## Y5In (space group No. 123)
HSE results
density of states within about 0.4 eV of the Fermi level: 1.115 states/eV per atom

## Mg4Nb2O9 (space group No. 176)
r²SCAN+D3(BJ) results
formation energy: -3.0 eV per atom
expt.: Mg4Nb2O9 (P-3c1): formation enthalpy -4424 kJ/mol (powder, DSC heat of reaction of MgO with Nb2O5)

## Ti3Mo3IrAl (space group No. 146)
rev-vdW-DF2 results
density of states within about 0.2 eV of the Fermi level: 0.755 states/eV per atom

## HfW3C2As2 (space group No. 156)
vdW-DF3-opt1 results
remark: doubtful: it includes the strain energy of another functional's geometry
formation energy: -0.2 eV per atom